Calculated properties

Ir1 Ta2 W1 (P4/mmm) by r²SCAN => stiffness matrix element C33 442.8 GPa, stiffness matrix element C44 96.00 GPa, Drude plasma energy ħω_p averaged over directions 5.065 eV, in-plane Drude plasma frequency 5.213 eV, unscreened plasma frequency along c 4.756 eV, direction-averaged ρλ 10.77 10⁻¹⁶ Ω m²
body-centered tetragonal indium, -1.2% uniaxial strain along [100] by DFT-LDA => volume per atom 25.0 Å3/atom [observed: unstrained In (I4/mmm): volume = 26.02 Å³/atom (diffraction)]